DFT results

| Formula | Space group | System | experiment | Method | Remark | Result |
|---|---|---|---|---|---|---|
| intermetallic Al4Ir3RhCo2 | Amm2 | - | - | rMS-RPBEl | doubtful: it includes the strain energy of another functional's geometry | formation energy -0.6 eV per atom |
| MnAl2 | P4/mmm | - | - | GGA-PBEsol | - | density of states within about 0.2 eV of the Fermi level 0.548 states/eV per atom; mean Fermi velocity 3.811 10⁵ m/s; spin polarisation near the Fermi level -5.37 %; shear modulus (Hill average) 77.78 GPa; Young's modulus (Hill average) 188.6 GPa; elastic constant C11 244.5 GPa |
| thallium tin bromide Tl2SnBr6 | Fm-3m | in the Tl2SnCl6 lattice | - | GGA-PBEsol | - | mean electron effective mass 0.16 electron masses |
| indium ruthenium phosphide InRu2P | Cmcm | - | - | OFR2 | doubtful: it includes the strain energy of another functional's geometry | formation energy -0.3 eV per atom |
| intermetallic MnAu2Ag6 | P-1 | -2% strain applied along the [100] axis | - | r²SCAN | - | computed band gap 0.0 eV |
| C8H18N2O4 | C2/m | at 1 GPa | C8H18N2O4 (C2/m) at ambient pressure: volume = 8.38 Å³/atom (298 K, diffraction) | PET-OMat-S+D3(BJ) (machine-learned potential) | - | volume 8 Å³ per atom |
| 87R-SiC | - | - | SiC (4H, P63mc): band gap = 3.26 eV (indirect) | HSE | - | computed band gap 2.9 eV |
| MgCd4S3Se2 | R3m | - | - | optB88-vdW | - | hole mass (harmonic mean over directions) 0.386 m_e |
| 3R-CuAlO2 | - | ε = +3% along [1-100], all other strain components zero | - | PET-OMAD-S+D3(BJ) (machine-learned potential) | - | energy relative to the unstrained cell 7.947 meV/atom; uniaxial stress, positive in tension 8.432 GPa |
| potassium osmium aluminum hydride KOsAlH6 | P312 | - | - | TASK | doubtful | hole mass (harmonic mean over directions) 5.152 m_e |
| V4ZnC2As | P-6m2 | +0.75% strain applied along the [11-20] axis | - | r²SCAN | - | density of states within about 0.2 eV of the Fermi level 0.519 states/eV per atom; energy relative to the unstrained cell 0.606 meV/atom; uniaxial stress, positive in tension 2.050 GPa |
| brownmillerite-type Sr2In2O5 | - | -0.5% strain applied along the [010] axis | unstrained Sr2In2O5 (Ima2): volume = 15.46 Å³/atom (diffraction) | r²SCAN | - | volume 16 Å³ per atom |
| intermetallic VFeCoGa | F-43m | +0.8% strain applied along the [001] axis | - | MS1 | - | net magnetic moment 0.2 μB per atom |
| SmCoSi | P4/nmm | - | - | PBEsol+DMFT | - | largest lasting moment of a d shell in the paramagnet 0.199 μB; largest instantaneous moment of a d shell 1.392 μB; mass enhancement of the quasiparticles 1.207 |
| nickel molybdenum oxide Ni2Mo3O8 | P63mc | under biaxial strain of -1% in the (0001) plane | - | r²SCAN | doubtful: this method may have relaxed the cell to another structure than the given one | net magnetic moment 0.3 μB per atom |
| lead tin mercury telluride PbSn2HgTe4 | Cmmm | - | - | GGA-PBEsol | - | volume 31 Å³ per atom |
| intermetallic LiZrRhPb | F-43m | - | - | rVV10 | - | lowest optical phonon at the zone centre (negative if imaginary) 139.3 cm⁻¹ |
| calcium zinc oxide Ca4ZnO5 | I4 | - | - | DFT-LDA | - | mean electron effective mass 0.39 electron masses |
| BaIrSnO6 | P312 | - | - | optB88-vdW | doubtful: it includes the strain energy of another functional's geometry | formation energy -1.7 eV per atom |
| Hg2Mg3SSe4 | R3m | +0.8% strain applied along the [0001] axis | - | r²SCAN | - | volume 27 Å³ per atom |
| platinum boride Pt2B | Pnnm | pressure: 4 GPa | - | r²SCAN | - | longest distance from Pt to its first shell of neighbours 2.162 Å; change in volume -1.572 % |
| CsRbNa2Cd2O4 | C2 | under biaxial strain of -2.4% in the (001) plane | - | r²SCAN | - | mean electron effective mass 0.34 electron masses |
| RhPt5 | P4/mmm | +3% biaxial strain in the (001) plane | - | PET-OMat-S (machine-learned potential) | - | volume 16 Å³ per atom |
| rubidium tantalum telluride Rb3TaTe4 | I-43m | - | - | DD-PBE0 | - | computed smallest direct gap 2.533 eV |